In₂Al₄AsPSb₄ (P3m1) (strained +3.38% in shear between [1-100] and [11-20]) was studied in DFT-PBE, where its energy relative to the unstrained structure equals 2.498 meV/atom and its shear stress equals 0.867 GPa.
Ga₂NAs (P3m1) was studied in revPBE, where its average DOS within approximately ±0.2 eV of the Fermi level equals 0.135 states/eV per atom.
Within AM05, SnNb₂CGe₂ (I-4m2) (remark: doubtful: it includes the strain energy of another functional's geometry) is found to have a formation energy from the elements of 0.3 eV/atom.
Within DFT-PBE, Sc2AlN3 (C2/m) (-4.5% uniaxial strain along [100]) (remark: doubtful: the gap is so narrow that the bands may be inverted) is found to have an effective mass of electrons of 0.26 m_0.
Within PET-OMat-S (machine-learned potential), Al₇N₂P₃As₂ (Imm2) is found to have a volume of 18 Å^3/atom.
Within DFT-PBEsol, delafossite CuInO₂ (+0.8% (11-20) biaxial strain) is found to have a softest optical mode frequency at q = 0 (negative if unstable) of 124.7 cm^-1.
brookite (TiO₂) (-0.8% (010) biaxial strain) was studied in DFT-PBEsol, where its volume equals 11 Å^3/atom. As measured, unstrained TiO2 (Pbca) has a volume of 10.72 Å³/atom (diffraction).
Within DFT (r2SCAN), Zr₂TiSiO₈ (Cmmm) (ε_[100] = -3%, uniaxial) (remark: doubtful) is found to have an effective mass of electrons of 1.96 m_0.
Mn₄Ta₂O₉ (P-3c1) was studied in PBE+U, where its a-axis length equals 5.382 Å and its length of lattice vector c equals 14.52 Å. When it is measured, a = 5.337, c = 14.333 Å (hexagonal, Mn4Nb2O9 type).
Within DFT-PBE, alpha′-Ag₃In (Pm-3m) (+1.5% biaxial strain parallel to (110), zero out-of-plane strain) is found to have an average DOS within approximately ±0.2 eV of the Fermi level of 0.295 states/eV per atom and a mean Fermi velocity ⟨v_F⟩ of 12.30 10⁵ m/s.
Within DFT-PBEsol, Na₂CuP (Cmcm) is found to have a harmonic mean of the directional hole effective masses of 0.562 m_0.
VS₂ (P-3m1) (+3.6% biaxial strain parallel to (0001), zero out-of-plane strain) was studied in DFT (LDA) (remark: doubtful: it includes the strain energy of another functional's geometry), where its energy relative to the unstrained structure equals 47.28 meV/atom.
Within DFT (r2SCAN), ordered In₀.₂₅Ga₀.₇₅N (P3m1) is found to have a harmonic mean of the directional hole effective masses of 0.543 m_0.
NbTi3O8 (C2/m) (-2% biaxial strain in the (001) plane) was studied in DFT-PBEsol, where its energy relative to the unstrained structure equals 7.988 meV/atom and its mean biaxial stress (tension positive) equals -5.774 GPa.
Within MACE-MPA-0 (machine-learned potential), Pb₅C₃Ge₂ (R3m) (remark: without LO-TO splitting) is found to have a top zone-centre optical mode of 832 cm^-1.
L1₀-ordered AuAg was studied in PBE+D3(BJ), where its average DOS within approximately ±0.2 eV of the Fermi level equals 0.262 states/eV per atom and its mean Fermi velocity ⟨v_F⟩ equals 12.64 10⁵ m/s.
ordered In₀.₅Ga₀.₅Sb (P3m1) (-3% [11-20] uniaxial strain, lateral dimensions fixed) was studied in DFT-PBEsol, where its ⟨d_NN⟩ equals 2.672 Å, its shortest center-to-vertex distance in the Sb coordination polyhedron equals 2.639 Å and its longest Sb bond length in the first coordination shell equals 2.803 Å.
In₂GeSiO₇ (Cm) was studied in MACE-MPA-0 (machine-learned potential), where its softest optical mode frequency at q = 0 (negative if unstable) equals 96.11 cm^-1.
ordered Ge₀.₁₂₅Si₀.₈₇₅ (R3m) (+1.6% biaxial strain parallel to (0001), zero out-of-plane strain) was studied in PET-OMat-S (machine-learned potential), where its energy relative to the unstrained structure equals 6.917 meV/atom and its mean biaxial stress (tension positive) equals 3.204 GPa.
alpha-LiFePO₄ (+1% biaxial strain parallel to (001), zero out-of-plane strain) was studied in DFT-PBEsol, where its magnetic moment per atom equals 0.6 μB/atom. Measurements on unstrained LiFePO4 (orthorhombic olivine, Pnma) find a saturation moment per atom of 0.6286 μB (single crystal, in a saturating field, 5 K, pulsed-field magnetization).
Na₃AsS₄ (P-42₁c) was studied in DFT-PBE, where its a-axis length equals 7.098 Å, its length of lattice vector c equals 7.209 Å, its crystallographic density D_x equals 2.489 g cm⁻³, its ⟨d_NN⟩ equals 2.465 Å, its shortest center-to-vertex distance in the As coordination polyhedron equals 2.204 Å and its longest As bond length in the first coordination shell equals 2.204 Å. In experiments on Na3AsS4 (P-421c), a = 7.041, c = 7.142 Å (298 K, powder XRD).
Hf₂ZrTi₂N₅ (R-3m) (ε_[0001] = -1.5%, uniaxial) was studied in MACE-MPA-0 (machine-learned potential), where its volume equals 11 Å^3/atom.
Within Stillinger-Weber (force field), zinc-blende ZnS (F-43m) (+2% uniaxial strain along [111], other dimensions held) (remark: without LO-TO splitting) is found to have a top zone-centre optical mode of 466 cm^-1. Experimentally, unstrained ZnS (F-43m) has a highest zone-centre phonon of 276.9 cm⁻¹ (inelastic neutron scattering at room temperature).
Ge₃Bi₂Te₆ (R3m) (+1% (0001) biaxial strain) was studied in rev-vdW-DF2, where its volume equals 31 Å^3/atom. As measured, unstrained Ge3Bi2Te6 (R3m) has a volume of 28.37 Å³/atom (diffraction).